With PW91, we obtain for Ti2Pt2GeSi (space group #160) (+2% (11-20) biaxial strain, out-of-plane dimension fixed) (remark: doubtful) a CBM effective mass of 0.54 m₀.
In experiments on LiPd (P-6m2), the volume is 13.70 Å³/atom (diffraction). Calculations on LiPd (space group #187) with SevenNet-l3i5 (machine-learned potential) yield a V/N of 14 Å³/atom.
With MACE-MPA-0 (machine-learned potential), we obtain for MnFeNi6 (space group Fm-3m) a polycrystalline longitudinal sound velocity of 6.403 km/s, a transverse elastic wave velocity in the polycrystal of 3.496 km/s and a Debye temperature (elastic) of 517.7 K.
With MACE-MPA-0 (machine-learned potential), we obtain for YScIn2N4 (space group #166) (under uniaxial strain of -4.5% in the [11-20] direction) a V/N of 13 Å³/atom.